Relaxed structures from a DFT study of Br on O's site in Nb2O5 (C2/c)

They can include metastable forms and reference structures, such as a clean host or a free molecule. Learned potentials proposed many of the starting structures, and made any amorphous part.

A periodic cell (BrNb48O119, charge +7), relaxed in r2SCAN with forces of up to 0.15 eV/Å left:
168
Lattice="-12.7944 0 -0.0595 -3.5454 7.3394 -10.813 -3.5454 -7.3394 -10.813" pbc="T T T"
O -17.623 -0.361 -20.924
O -10.195 -0.364 -19.691
O -12.746 0.287 -19.192
O -15.665 -0.266 -18.802
O -11.711 -2.068 -18.304
O -18.166 0.349 -18.323
O -8.103 -0.468 -17.743
Nb -9.938 -1.207 -17.625
Nb -12.732 1.258 -17.633
O -14.521 1.984 -17.56
Nb -16.267 1.243 -17.536
Nb -6.349 -1.025 -17.326
O -17.359 -2.078 -16.995
O -10.942 0.361 -16.963
O -17.366 2.761 -16.977
O -7.077 -2.746 -16.486
O -13.469 -0.313 -16.512
O -7.092 2.14 -16.405
O -9.906 -2.163 -16.083
O -9.943 2.734 -16.068
O -16.329 0.231 -16.04
O -12.417 -2.817 -15.586
O -12.458 2.071 -15.593
O -6.084 -0.363 -15.522
Nb -13.45 -1.278 -14.974
O -8.848 -4.44 -14.892
Nb -10.634 -3.705 -14.892
Nb -7.074 -3.707 -14.924
O -15.235 -2.041 -14.895
Nb -16.991 -1.325 -14.859
O -8.859 0.444 -14.899
Nb -10.615 1.2 -14.949
O -15.283 2.875 -14.925
Nb -17.041 3.607 -14.908
Nb -13.483 3.577 -14.941
Nb -7.115 1.278 -14.805
O -11.665 -0.355 -14.281
O -5.267 -2.853 -14.202
O -5.282 2.074 -14.194
O -11.747 4.539 -14.225
O -14.194 -4.57 -13.784
O -7.763 -2.168 -13.762
O -14.201 0.27 -13.842
O -14.275 5.17 -13.763
O -7.838 2.762 -13.701
O -17.053 -5.21 -13.409
O -10.628 -2.709 -13.365
O -17.036 -0.304 -13.361
O -10.66 2.168 -13.373
O -17.046 4.588 -13.346
O -13.152 -2.058 -12.88
O -13.204 2.805 -12.891
O -6.777 -4.585 -12.841
O -6.757 0.362 -12.823
O -6.792 5.247 -12.849
Nb -7.841 -6.107 -12.298
Nb -11.31 -1.075 -12.321
Nb -14.209 1.212 -12.297
Nb -14.087 6.189 -12.307
Nb -11.377 -6.019 -12.202
O -9.599 -5.349 -12.222
Nb -14.173 -3.566 -12.249
O -16.002 -2.938 -12.217
Nb -7.747 -1.215 -12.214
O -9.535 -0.422 -12.233
Nb -4.956 1.267 -12.153
O -15.972 1.987 -12.236
Nb -11.388 3.644 -12.232
O -9.61 4.435 -12.157
Nb -4.957 -3.7 -12.144
Nb -7.865 3.65 -12.084
O -12.369 -4.474 -11.56
O -12.375 0.395 -11.577
O -5.984 -2.163 -11.503
O -5.961 2.85 -11.497
O -12.54 5.22 -11.532
O -14.865 -5.178 -11.083
O -8.544 -2.701 -11.054
O -14.909 -0.306 -11.107
O -8.507 7.068 -11.054
O -8.504 2.141 -10.995
O -15.129 4.773 -10.814
O -11.53 -7.074 -10.687
O -11.291 -2.026 -10.685
O -11.398 2.721 -10.669
O -4.842 -4.807 -10.637
O -4.967 0.272 -10.619
O -4.841 5.317 -10.471
O -7.616 -5.205 -10.164
O -13.876 -2.803 -10.177
O -13.913 2.047 -10.236
O -7.413 4.556 -10.16
O -7.481 -0.386 -10.133
Br -3.319 5.986 -9.972
Nb -11.96 -3.455 -9.611
Nb -6.041 -5.966 -9.537
O -10.301 -4.422 -9.52
O -3.886 -2.012 -9.453
Nb -5.655 -1.264 -9.462
Nb -14.915 -1.244 -9.546
O -10.294 0.412 -9.47
Nb -12.052 1.138 -9.514
Nb -8.512 1.094 -9.452
O -3.897 2.891 -9.499
O -10.322 5.367 -9.516
Nb -12.095 6.067 -9.511
Nb -8.522 6.102 -9.508
Nb -14.543 -5.853 -9.437
Nb -8.606 -3.513 -9.428
Nb -5.761 3.523 -9.443
Nb -14.877 3.287 -9.245
O -13.116 -0.354 -8.866
O -12.943 -5.165 -8.843
O -6.713 -2.815 -8.832
O -6.699 2.018 -8.793
O -13.196 4.532 -8.832
O -9.199 2.732 -8.366
O -3.01 5.196 -8.433
O -2.95 -4.74 -8.317
O -9.302 -2.073 -8.333
O -2.816 0.314 -8.323
O -12.046 -2.68 -7.962
O -12.146 2.21 -8.024
O -5.702 -5.187 -7.943
O -5.684 -0.316 -7.902
O -5.695 4.561 -7.947
O -8.212 -4.508 -7.467
O -14.611 -2.135 -7.488
O -8.218 0.37 -7.427
O -14.67 2.816 -7.414
Nb -12.698 3.807 -6.858
Nb -2.839 -3.658 -6.774
Nb -6.429 -3.591 -6.78
O -4.597 -2.935 -6.776
Nb -12.82 -1.213 -6.793
O -11.049 -0.418 -6.762
O -4.618 1.972 -6.759
Nb -9.147 3.691 -6.827
O -10.959 4.486 -6.818
Nb -9.284 -1.132 -6.712
Nb -2.904 1.113 -6.673
Nb -6.39 1.21 -6.729
O -13.832 0.357 -6.157
O -7.451 -2.08 -6.132
O -7.414 2.792 -6.132
O -9.969 2.183 -5.693
O -9.969 -2.711 -5.626
O -3.62 -0.391 -5.648
O -12.732 2.782 -5.295
O -12.839 -2.178 -5.25
O -6.381 0.263 -5.18
O -2.554 -2.861 -4.728
O -8.93 -0.339 -4.749
O -2.527 2.053 -4.742
Nb -13.429 1.322 -4.229
O -5.42 -2.093 -4.11
Nb -3.69 -1.412 -4.104
Nb -7.199 -1.243 -4.05
O -11.717 0.451 -4.067
Nb -9.96 1.27 -4.125
O -1.702 -0.365 -3.462
O -8.13 2.081 -3.421
O -4.268 0.211 -2.991
O -7.15 -0.3 -2.502
O -9.664 0.403 -2.093
Nb -1.58 -1.075 -1.731
O -12.501 -0.583 -1.142
O -2.462 0.332 -0.728

A periodic cell (BrNb20O49, charge +7), relaxed in HSE06 with forces of up to 0.15 eV/Å left:
70
Lattice="6.3972 -7.3394 0.0298 -7.8231 -2.4465 5.3619 -4.9713 -7.3394 -5.4214" pbc="T T T"
Br -4.703 -8.759 -4.632
Nb -0.673 -13.391 -4.052
O 1.179 -13.868 -4.036
Nb -3.475 -11.34 -3.926
Nb -3.412 -6.105 -3.531
O -1.663 -14.939 -3.431
O -1.844 -10.052 -3.361
O -4.449 -9.432 -3.09
O 2.224 -11.759 -2.851
O -0.824 -12.367 -2.607
O -7.153 -10.056 -2.566
O -0.777 -7.517 -2.571
O 3.218 -9.352 -2.091
O -3.324 -11.717 -2.037
O -3.308 -6.959 -1.976
Nb -4.133 -13.315 -1.411
Nb -1.317 -10.81 -1.375
Nb -7.827 -8.533 -1.387
O -6.019 -7.884 -1.395
Nb -1.197 -5.874 -1.356
O 0.437 -10.227 -1.27
O 0.525 -5.315 -1.347
O -5.976 -12.955 -1.24
Nb 2.22 -10.948 -1.224
Nb -4.352 -8.614 -0.969
O -8.976 -11.871 -0.778
O -2.651 -14.414 -0.655
O -2.408 -9.347 -0.714
O 4.018 -6.969 -0.748
O -2.321 -4.422 -0.697
O -4.971 -10.161 -0.191
O 1.507 -7.572 -0.244
O -4.845 -5.106 -0.175
O -1.51 -11.922 0.046
O 1.295 -2.581 0.016
O -7.946 -14.37 0.06
O -7.891 -9.512 0.08
O -1.383 -6.933 0.124
O -1.223 -2.001 0.301
O -4.004 -7.674 0.612
O 2.464 -5.265 0.614
O -3.77 -2.682 0.622
O -4.02 -12.651 0.66
O -10.441 -9.983 0.66
Nb -1.913 -8.407 1.224
O -6.763 -6.769 1.191
Nb -8.539 -6.018 1.223
O -6.898 -11.75 1.273
Nb -8.702 -10.952 1.324
Nb 1.572 -8.448 1.287
Nb -5.047 -6.081 1.35
O -0.304 -4.359 1.319
Nb -5.176 -11.237 1.375
O -0.228 -9.157 1.367
Nb -2.192 -3.739 1.386
O -2.993 -10.04 1.926
O -3.143 -5.203 2.02
O -9.513 -7.619 2.052
O -5.607 -9.549 2.399
O -5.696 -4.541 2.417
O 0.829 -6.934 2.506
O -2.138 -7.552 2.789
O -8.526 -5.142 2.773
O -4.653 -6.971 3.247
O -4.631 -2.028 3.285
Nb -2.86 -10.758 3.587
Nb -5.522 -8.571 3.89
Nb -5.5 -3.553 3.883
Nb -2.833 -6.096 3.986
O -7.44 -3.039 4.08

A periodic cell (BrNb20O49, charge +6, net moment 1 μB), relaxed in HSE06:
70
Lattice="6.3972 -7.3394 0.0298 -7.8231 -2.4465 5.3619 -4.9713 -7.3394 -5.4214" pbc="T T T"
Br -4.835 -8.72 -4.757
O 1.15 -13.9 -4.037
Nb -0.702 -13.365 -4.021
Nb -3.482 -11.223 -3.879
Nb -3.424 -6.14 -3.523
O -1.682 -14.914 -3.396
O -1.757 -10.063 -3.357
O 2.191 -11.782 -2.856
O -4.167 -9.559 -2.709
O -0.719 -12.372 -2.562
O -7.117 -10.001 -2.619
O -0.779 -7.498 -2.579
O 3.21 -9.366 -2.089
O -3.215 -11.834 -2.042
O -3.295 -6.945 -1.943
Nb -4.142 -13.335 -1.397
Nb -7.806 -8.515 -1.415
O -6.028 -7.863 -1.363
Nb -1.209 -5.885 -1.357
O -5.984 -12.908 -1.265
Nb -1.301 -10.812 -1.346
O 0.451 -10.204 -1.257
O 0.502 -5.292 -1.344
Nb 2.212 -10.95 -1.243
Nb -4.338 -8.707 -1.102
O -8.98 -11.882 -0.756
O 4.014 -6.948 -0.769
O -2.641 -14.418 -0.652
O -2.376 -9.363 -0.672
O -2.327 -4.426 -0.701
O 1.513 -7.521 -0.186
O -4.847 -5.108 -0.177
O -5.001 -10.167 -0.146
O -7.924 -9.527 0.045
O 1.257 -2.538 -0.01
O -7.901 -14.366 0.076
O -1.491 -11.937 0.061
O -1.35 -6.911 0.146
O -1.331 -1.99 0.116
O -3.926 -7.655 0.639
O -3.804 -2.689 0.622
O -4.038 -12.671 0.654
O -10.499 -9.989 0.67
O 2.473 -5.182 0.672
Nb -1.973 -8.375 1.218
O -6.75 -6.793 1.216
Nb -8.515 -6.05 1.222
O -6.901 -11.737 1.282
Nb -8.682 -10.944 1.31
O -0.268 -9.166 1.318
Nb 1.513 -8.47 1.308
Nb -4.988 -6.17 1.295
O -0.3 -4.267 1.341
Nb -5.159 -11.238 1.364
Nb -2.215 -3.723 1.357
O -3.081 -10.046 1.861
O -9.543 -7.624 2.036
O -3.119 -5.191 2.016
O -5.642 -4.585 2.419
O -5.644 -9.547 2.451
O 0.772 -7.012 2.557
O -8.543 -5.132 2.737
O -2.141 -7.567 2.815
O -4.638 -6.965 3.265
O -4.625 -2.058 3.259
Nb -2.899 -10.724 3.536
O -1.054 -10.331 3.924
Nb -5.539 -8.549 3.912
Nb -5.509 -3.584 3.855
Nb -2.836 -6.092 4.005

A periodic cell (BrNb20O49, charge +5), relaxed in HSE06:
70
Lattice="6.3972 -7.3394 0.0298 -7.8231 -2.4465 5.3619 -4.9713 -7.3394 -5.4214" pbc="T T T"
Nb -1.169 -13.422 -4.002
Nb -3.693 -10.876 -3.973
Nb -3.04 -6.167 -3.666
O -1.779 -15.046 -3.301
O -1.736 -10.117 -3.348
O 2.117 -12.113 -2.815
O -4.276 -9.426 -2.844
O -0.725 -12.53 -2.55
O -7.169 -10.071 -2.558
O -0.777 -7.561 -2.54
O -3.263 -11.885 -2.053
O 3.164 -9.539 -2
O -3.25 -7.003 -1.971
Nb -4.188 -13.37 -1.382
Nb -1.402 -10.847 -1.448
O 0.379 -10.321 -1.359
Nb -7.894 -8.589 -1.359
O -6.084 -7.885 -1.387
Nb 2.199 -6.122 -1.365
O -6.08 -12.851 -1.331
Nb 2.133 -11.106 -1.323
O 0.458 -5.408 -1.274
Nb -4.359 -8.554 -1.231
Nb -1.285 -6.065 -1.182
O -8.841 -11.918 -0.672
O -2.433 -9.446 -0.698
O -2.434 -4.592 -0.679
O -2.552 -14.38 -0.632
O 4.103 -6.988 -0.59
Br -6.624 -15.789 -0.315
O -4.962 -10.099 -0.172
O 1.569 -7.585 -0.063
O -4.946 -5.19 -0.134
O 1.44 -2.699 -0.1
O -5.077 -15.032 -0.011
O -7.72 -14.481 0.142
O -1.427 -11.926 0.087
O -7.872 -9.544 0.135
O -1.375 -7.102 0.222
O -1.452 -2.157 0.168
O -3.959 -7.705 0.648
O -3.97 -12.617 0.672
O -10.367 -10.111 0.665
O -3.967 -2.812 0.667
O 2.367 -5.174 0.758
Nb -8.427 -5.972 1.152
Nb -4.966 -11.097 1.336
Nb -2.171 -8.656 1.336
O -6.748 -6.859 1.263
Nb -4.999 -6.204 1.346
Nb -2.185 -3.601 1.308
O -6.758 -11.713 1.362
Nb -8.512 -11.039 1.359
O -0.368 -9.291 1.359
Nb 1.39 -8.646 1.376
O -0.415 -4.34 1.357
O -3.196 -10.165 2.012
O -9.388 -7.66 2.041
O -3.165 -5.225 2.026
O -5.652 -9.57 2.548
O 0.728 -7.112 2.637
O -5.658 -4.688 2.56
O -2.211 -7.573 2.743
O -8.517 -5.194 2.779
O -4.631 -7.025 3.375
O -4.688 -2.145 3.387
Nb -2.894 -5.888 3.807
Nb -2.939 -11.158 3.949
Nb -5.689 -3.687 4.028
O -7.496 -3.078 4.018

A periodic cell (BrNb20O49, charge +4, net moment 1 μB), relaxed in HSE06 with forces of up to 0.22 eV/Å left:
70
Lattice="6.3972 -7.3394 0.0298 -7.8231 -2.4465 5.3619 -4.9713 -7.3394 -5.4214" pbc="T T T"
Nb -1.13 -13.337 -4.087
Nb -3.703 -10.863 -3.971
Nb -3.061 -6.173 -3.669
O -1.76 -15.013 -3.367
O -1.736 -10.082 -3.365
O -4.279 -9.386 -2.873
O 2.069 -12.162 -2.78
O -0.762 -12.501 -2.57
O -7.188 -10.047 -2.569
O -0.751 -7.552 -2.538
O -3.261 -11.828 -2.053
O 3.125 -9.557 -2.023
O -3.218 -7 -1.953
Nb -4.188 -13.336 -1.377
Nb -1.412 -10.868 -1.439
O 0.376 -10.322 -1.368
Nb -7.879 -8.531 -1.377
O -6.06 -7.852 -1.386
Nb 2.165 -6.146 -1.393
O -6.06 -12.852 -1.344
Nb 2.104 -11.128 -1.308
O 0.424 -5.404 -1.263
Nb -4.349 -8.557 -1.237
Nb -1.306 -6.075 -1.172
O -2.481 -14.328 -0.661
O -8.846 -11.905 -0.706
O -2.433 -9.439 -0.695
O -2.444 -4.601 -0.67
O 3.95 -7.037 -0.646
Br -6.053 -16.087 -0.482
O -4.975 -10.099 -0.218
O 1.469 -7.613 -0.093
O -4.947 -5.202 -0.122
O 1.431 -2.697 -0.11
O -4.954 -14.762 0.109
O -7.91 -14.45 0.108
O -1.405 -11.907 0.094
O -7.861 -9.516 0.104
O -1.511 -2.193 0.165
O -1.39 -7.098 0.251
O -3.957 -7.723 0.643
O -3.927 -12.555 0.661
O -10.307 -10.109 0.684
O -3.985 -2.818 0.676
O 2.303 -5.203 0.774
Nb -8.405 -5.968 1.197
O -6.748 -11.724 1.325
Nb -4.963 -11.083 1.309
Nb -2.158 -8.676 1.343
O -6.724 -6.826 1.311
Nb -8.498 -11.027 1.357
O -0.365 -9.281 1.407
Nb 1.417 -8.622 1.375
Nb -4.936 -6.22 1.366
O -0.425 -4.32 1.382
Nb -2.245 -3.702 1.38
O -3.224 -10.158 1.989
O -9.41 -7.637 2.036
O -3.2 -5.256 2.056
O -5.699 -9.572 2.503
O -5.666 -4.661 2.53
O 0.738 -7.103 2.659
O -2.247 -7.614 2.78
O -8.537 -5.149 2.776
O -4.689 -7.044 3.368
O -4.7 -2.132 3.406
Nb -3.063 -11.143 4.013
Nb -2.864 -6.092 4.014
Nb -5.56 -3.753 4.02
O -7.528 -3.135 4.008

A periodic cell (BrNb20O49, charge +3), relaxed in HSE06 with forces of up to 0.15 eV/Å left:
70
Lattice="6.3972 -7.3394 0.0298 -7.8231 -2.4465 5.3619 -4.9713 -7.3394 -5.4214" pbc="T T T"
Br -5.145 -7.552 -4.513
Nb -1.071 -13.359 -4.13
Nb -3.67 -10.947 -3.972
O -1.774 -15.024 -3.422
O -1.704 -10.103 -3.385
O 2.106 -12.135 -2.821
O -7.155 -10.025 -2.653
O -4.192 -9.542 -2.747
O -0.736 -12.533 -2.614
O -0.695 -7.583 -2.541
O 3.082 -9.554 -2.059
O -3.214 -11.899 -2.047
O -3.17 -7.012 -2.026
Nb -1.454 -10.883 -1.458
O -5.991 -7.834 -1.53
Nb -4.2 -13.432 -1.374
O -6.032 -12.822 -1.358
O 0.362 -10.355 -1.397
Nb -7.822 -8.513 -1.406
Nb 2.113 -6.134 -1.42
Nb 2.077 -11.146 -1.307
Nb -4.232 -8.441 -1.283
O 0.359 -5.427 -1.294
Nb -1.386 -6.127 -1.245
O -2.406 -14.323 -0.686
O -8.863 -11.914 -0.73
O -2.397 -9.437 -0.668
O 3.834 -7.046 -0.721
O -2.491 -4.644 -0.693
O -4.957 -10.029 -0.211
O -4.889 -14.939 -0.13
O 1.405 -7.639 -0.123
O -4.983 -5.2 -0.116
O 1.405 -2.621 -0.033
O -1.606 -2.296 0.003
O -7.829 -14.517 0.087
O -1.376 -11.918 0.063
O -7.766 -9.505 0.058
O -1.418 -7.105 0.23
O -4.012 -2.839 0.646
O -3.909 -12.544 0.657
O -10.195 -10.051 0.65
O -3.963 -7.686 0.665
O 2.332 -5.204 0.703
O -6.76 -11.729 1.242
Nb -4.998 -11.051 1.231
Nb -8.404 -5.929 1.222
Nb -8.516 -11.013 1.334
O -6.725 -6.787 1.345
O -0.42 -4.329 1.344
Nb -2.241 -3.726 1.336
Nb -2.128 -8.65 1.367
Nb 1.429 -8.623 1.352
Nb -10.907 -8.371 1.382
Nb -4.933 -6.184 1.409
O -0.371 -9.303 1.468
O -3.213 -10.124 1.983
O -9.382 -7.549 2.023
O -3.196 -5.259 2.055
O -5.717 -9.567 2.469
O 0.747 -7.09 2.588
O -5.679 -4.605 2.611
O -8.433 -4.972 2.749
O -2.191 -7.634 2.846
O -4.69 -7.039 3.369
O -4.649 -2.113 3.395
Nb -3.163 -11.108 3.916
Nb -2.808 -6.154 4.033
Nb -5.525 -3.676 4.103
O -7.625 -2.855 4.522

A periodic cell (BrNb20O49, charge +2, net moment 1 μB), relaxed in HSE06 with forces of up to 0.18 eV/Å left:
70
Lattice="6.3972 -7.3394 0.0298 -7.8231 -2.4465 5.3619 -4.9713 -7.3394 -5.4214" pbc="T T T"
Br -5.282 -7.478 -4.246
Nb -1.074 -13.335 -4.102
Nb -3.654 -10.938 -3.975
O -1.798 -14.996 -3.401
O -1.714 -10.12 -3.378
O 2.141 -12.085 -2.824
O -7.14 -10.001 -2.67
O -4.199 -9.561 -2.721
O -0.734 -12.523 -2.581
O -0.716 -7.604 -2.563
O 3.131 -9.517 -2.054
O -3.217 -11.91 -2.038
O -3.176 -7.021 -1.998
Nb -4.227 -13.417 -1.38
O -6.049 -12.816 -1.354
Nb -1.434 -10.897 -1.419
O 0.376 -10.358 -1.385
Nb -7.831 -8.526 -1.402
O -6.004 -7.862 -1.425
Nb 2.118 -6.119 -1.423
Nb 2.152 -11.043 -1.347
Nb -4.223 -8.463 -1.255
Nb -1.399 -6.135 -1.269
O 0.351 -5.437 -1.326
O -2.427 -14.343 -0.697
O -8.865 -11.933 -0.713
O -2.398 -9.438 -0.664
O 3.846 -7.036 -0.715
O -2.476 -4.629 -0.702
O -4.914 -14.957 -0.153
O -4.927 -10.046 -0.158
O 1.415 -7.621 -0.131
O -4.947 -5.175 -0.124
O 1.404 -2.618 -0.031
O -1.563 -2.299 -0.003
O -7.847 -14.502 0.106
O -1.399 -11.929 0.082
O -7.797 -9.528 0.058
O -1.414 -7.093 0.218
O -3.927 -12.576 0.646
O -10.24 -10.074 0.631
O -3.991 -2.814 0.642
O -3.938 -7.686 0.679
O 2.32 -5.193 0.695
Nb -8.429 -6.002 1.222
O -6.756 -11.725 1.272
Nb -4.971 -11.079 1.287
Nb -8.527 -11.041 1.313
Nb 1.427 -8.606 1.344
O -6.715 -6.793 1.328
Nb -2.224 -3.72 1.324
O -0.36 -9.284 1.413
Nb -2.135 -8.631 1.384
Nb -10.972 -8.411 1.35
Nb -4.93 -6.144 1.372
O -0.412 -4.332 1.353
O -3.189 -10.134 2.002
O -9.411 -7.619 1.99
O -3.18 -5.246 2.05
O -5.711 -9.554 2.474
O 0.726 -7.089 2.584
O -5.67 -4.626 2.597
O -8.513 -5.078 2.736
O -2.183 -7.626 2.853
O -4.675 -7.034 3.375
O -4.651 -2.122 3.376
Nb -2.978 -11.005 3.976
Nb -2.854 -6.117 4.057
Nb -5.625 -3.63 4.063
O -1.123 -10.315 4.153

A periodic cell (BrNb20O49, charge +1), relaxed in HSE06 with forces of up to 0.18 eV/Å left:
70
Lattice="6.3972 -7.3394 0.0298 -7.8231 -2.4465 5.3619 -4.9713 -7.3394 -5.4214" pbc="T T T"
Nb -1.051 -13.323 -4.082
Br -5.334 -7.407 -4.084
Nb -3.634 -10.918 -3.995
O -1.816 -14.962 -3.377
O -1.724 -10.113 -3.381
O 2.169 -12.031 -2.833
O -7.132 -9.975 -2.672
O -4.203 -9.574 -2.707
O -0.741 -12.491 -2.564
O -0.725 -7.601 -2.576
O -3.212 -11.906 -2.035
O 3.146 -9.481 -2.04
O -3.165 -7.011 -1.971
Nb -4.235 -13.399 -1.385
O -6.048 -12.795 -1.357
Nb 2.171 -11 -1.352
Nb -1.433 -10.891 -1.39
O 0.376 -10.346 -1.376
Nb -7.83 -8.52 -1.399
Nb 2.134 -6.105 -1.419
Nb -4.234 -8.453 -1.272
O -6.036 -7.883 -1.262
Nb -1.405 -6.12 -1.283
O 0.357 -5.433 -1.34
O -2.444 -14.342 -0.698
O -8.855 -11.932 -0.718
O -2.411 -9.422 -0.666
O 3.864 -7.013 -0.72
O -2.465 -4.6 -0.708
O -4.93 -14.953 -0.171
O -4.91 -10.052 -0.145
O 1.434 -7.598 -0.134
O -4.935 -5.162 -0.142
O 1.399 -2.603 -0.051
O -1.518 -2.275 0.001
O -7.858 -14.464 0.116
O -1.419 -11.924 0.093
O -7.838 -9.541 0.057
O -1.413 -7.072 0.207
O -3.94 -12.582 0.647
O -10.273 -10.078 0.607
O -3.977 -2.787 0.64
O -3.923 -7.678 0.68
O 2.327 -5.17 0.68
Nb -8.451 -6.036 1.236
O -6.758 -11.709 1.286
Nb -4.961 -11.071 1.305
Nb -8.532 -11.039 1.296
O -0.356 -9.251 1.348
Nb 1.426 -8.588 1.345
Nb -11.034 -8.439 1.324
O -6.715 -6.781 1.333
Nb -2.2 -3.69 1.311
Nb -2.142 -8.612 1.381
Nb -4.928 -6.12 1.358
O -0.396 -4.319 1.356
O -3.186 -10.128 2.001
O -9.439 -7.643 1.979
O -3.149 -5.225 2.027
O -5.706 -9.537 2.477
O 0.711 -7.073 2.577
O -5.63 -4.645 2.568
O -8.558 -5.117 2.738
O -2.168 -7.618 2.853
O -4.658 -7.024 3.366
O -4.664 -2.11 3.354
O -1.076 -10.356 3.925
Nb -2.897 -10.951 3.996
Nb -5.676 -3.603 4.021
Nb -2.866 -6.093 4.054

A periodic cell (BrNb20O49, net moment 1 μB), relaxed in HSE06 with forces of up to 0.17 eV/Å left:
70
Lattice="6.3972 -7.3394 0.0298 -7.8231 -2.4465 5.3619 -4.9713 -7.3394 -5.4214" pbc="T T T"
Nb -0.951 -13.323 -4.056
Br -5.312 -7.453 -4.051
Nb -3.598 -10.975 -4.032
O -1.715 -10.115 -3.387
O -1.874 -15.03 -3.339
O 2.169 -12.028 -2.83
O -7.131 -9.997 -2.668
O -4.182 -9.61 -2.697
O -0.725 -7.6 -2.588
O -0.714 -12.494 -2.501
O -3.207 -11.91 -2.035
O 3.143 -9.479 -2.037
O -3.16 -7.016 -1.975
Nb -4.242 -13.391 -1.387
O -6.041 -12.765 -1.368
Nb -1.426 -10.911 -1.4
O 0.378 -10.333 -1.368
Nb -7.835 -8.51 -1.419
Nb 2.144 -6.088 -1.382
O 0.358 -5.433 -1.354
Nb 2.167 -10.992 -1.34
Nb -4.225 -8.479 -1.295
O -6.039 -7.901 -1.261
Nb -1.406 -6.124 -1.298
O -2.455 -14.341 -0.69
O -8.867 -11.902 -0.733
O -2.407 -9.424 -0.665
O 3.888 -7.007 -0.712
O -2.461 -4.604 -0.723
O -4.955 -14.947 -0.172
O -4.941 -5.171 -0.159
O -4.911 -10.049 -0.134
O 1.438 -7.602 -0.139
O 1.396 -2.603 -0.061
O -7.845 -9.543 0.045
O -1.52 -2.271 -0.002
O -7.885 -14.382 0.102
O -1.433 -11.913 0.109
O -1.409 -7.074 0.195
O -10.276 -10.07 0.61
O -3.975 -2.804 0.623
O -3.95 -12.577 0.66
O -3.926 -7.678 0.672
O 2.318 -5.162 0.66
Nb -8.462 -6.039 1.235
O -6.759 -11.697 1.288
Nb -4.967 -11.06 1.32
Nb -8.541 -11.031 1.276
Nb -11.055 -8.436 1.321
O -6.724 -6.78 1.317
Nb -4.927 -6.136 1.34
O -0.395 -4.321 1.337
Nb -2.19 -3.693 1.301
O -0.353 -9.238 1.378
Nb -2.121 -8.62 1.372
Nb 1.471 -8.568 1.359
O -3.176 -10.131 2.005
O -9.449 -7.649 1.97
O -3.162 -5.22 1.994
O -5.687 -9.533 2.509
O 0.681 -7.06 2.579
O -5.644 -4.651 2.553
O -8.561 -5.127 2.742
O -2.172 -7.609 2.841
O -4.663 -7.018 3.347
O -4.676 -2.127 3.368
O -1.085 -10.351 3.934
Nb -2.893 -10.943 3.992
Nb -2.865 -6.081 4.029
Nb -5.674 -3.621 4.014

A periodic cell (BrNb20O49, charge +7), relaxed in DD-RSH-CAM with forces of up to 0.18 eV/Å left:
70
Lattice="6.3972 -7.3394 0.0298 -7.8231 -2.4465 5.3619 -4.9713 -7.3394 -5.4214" pbc="T T T"
Br -4.706 -8.773 -4.616
Nb -0.661 -13.373 -4.057
O 1.162 -13.852 -4.019
Nb -3.477 -11.343 -3.92
Nb -3.424 -6.111 -3.516
O -1.666 -14.918 -3.425
O -1.85 -10.047 -3.351
O -4.459 -9.436 -3.095
O 2.232 -11.789 -2.813
O -0.813 -12.354 -2.622
O -7.164 -10.041 -2.594
O -0.793 -7.508 -2.585
O 3.216 -9.36 -2.108
O -3.317 -11.734 -2.048
O -3.325 -6.979 -1.984
Nb -4.133 -13.319 -1.409
Nb -1.321 -10.818 -1.38
Nb -7.833 -8.548 -1.393
O -6.028 -7.932 -1.368
Nb -1.185 -5.869 -1.368
O 0.534 -5.352 -1.351
O 0.433 -10.261 -1.257
O -5.972 -12.971 -1.243
Nb 2.221 -10.951 -1.201
Nb -4.348 -8.617 -0.949
O -8.993 -11.882 -0.769
O 4.009 -6.981 -0.761
O -2.652 -14.415 -0.662
O -2.406 -9.359 -0.694
O -2.304 -4.419 -0.69
O -4.944 -10.165 -0.157
O 1.526 -7.565 -0.23
O -4.814 -5.089 -0.144
O -7.942 -14.387 0.028
O -1.542 -11.94 0.017
O 1.278 -2.565 0.039
O -7.929 -9.528 0.057
O -1.401 -6.938 0.087
O -1.217 -1.983 0.317
O -4.016 -7.663 0.599
O 2.462 -5.239 0.605
O -3.762 -2.677 0.611
O -4.036 -12.656 0.655
O -10.443 -9.984 0.666
Nb -1.893 -8.397 1.207
O -6.767 -6.727 1.192
Nb -8.563 -6.023 1.204
O -6.912 -11.722 1.281
Nb -8.719 -10.947 1.324
Nb 1.601 -8.428 1.29
O -0.297 -4.35 1.326
Nb -5.187 -11.242 1.385
O -0.214 -9.106 1.363
Nb -5.06 -6.072 1.369
Nb -2.191 -3.74 1.38
O -2.961 -10.01 1.952
O -3.134 -5.177 2.037
O -9.525 -7.623 2.05
O -5.592 -9.554 2.407
O -5.678 -4.55 2.441
O 0.84 -6.935 2.52
O -8.552 -5.137 2.735
O -2.141 -7.514 2.751
O -4.648 -6.979 3.225
O -4.631 -2.036 3.281
Nb -2.847 -10.766 3.576
Nb -5.496 -8.582 3.887
Nb -5.49 -3.551 3.897
Nb -2.822 -6.105 3.97
O -7.437 -3.079 4.07
